formula & space group & case & theory & remark & result & experiment \\
\hline
WMoS2Se2 & P3m1 & at 1.5 GPa & PBE+D3(BJ) & - & hole conductivity effective mass (directional harmonic mean) 0.739 m0 & - \\
EuTiO3 & Pm-3m & - & PW91 & - & total magnetic moment per atom 1.40 μ_B/atom & EuTiO3 (perovskite, slightly tetragonal at low temperature, I4/mcm): saturation moment per atom = 1.346 μB (powder, SQUID magnetometry) \\
MgCd2ZnS4 & P3m1 & ordered P3m1 structure with 20% unlike-atom pairs & MACE-MPA-0 (machine-learned potential) & - & relative energy vs. the P3m1 ordering with 40% heteroatomic pairs -1.079 meV atom⁻¹ & - \\
Ta & Fm-3m & - & r2SCAN meta-GGA & doubtful: the cell is unstable against strain in DFT & elastic constant C11 129.8 GPa; elastic constant C12 233.3 GPa; elastic constant C44 82.70 GPa & - \\
Ru3CN2 & Amm2 & - & LAK & - & density of states within about 0.2 eV of the Fermi energy 0.571 states/eV per atom & - \\
Ge2SbAsTe5 & P3m1 & (0001)-plane biaxial strain: +1.5% & HSE06@PBE & doubtful: the step to a band edge, which was taken from another method's bands, may not hold here & calculated lowest direct band-gap energy E_dir 0.476 eV & - \\
WMoCSi & P3m1 & - & GGA-PBEsol & - & formation energy -0.11 eV atom⁻¹ & - \\
CaMg2PBi & P3m1 & - & PET-OMat-S+D3(BJ) (machine-learned potential) & - & elastic constant C44 36.73 GPa & - \\
rock salt InSe & Fm-3m & - & r2SCAN meta-GGA & - & cell volume per atom 25.2 Å³ per atom & - \\
W3MoSe8 & Pmm2 & (010)-plane biaxial strain: -2% & optB88-vdW & - & calculated lowest direct band-gap energy E_dir 0.960 eV & - \\
Ba2Sn2Se3Te3 & P-6m2 & at 2 GPa & PET-OMAD-S (machine-learned potential) & - & cell volume per atom 29.9 Å³ per atom & - \\
Zn2SnSiO6 & R3 & (0001)-plane biaxial strain: +3% & GGA-PBE & - & a-axis length 5.288 Å; cell parameter along the c axis 13.81 Å; theoretical density 5.561 g/cm3; nearest-neighbor distance averaged over all atoms 1.915 Å; shortest bond length from Si to its first coordination sphere 1.806 Å; largest Si–ligand distance in the first coordination shell 1.906 Å & - \\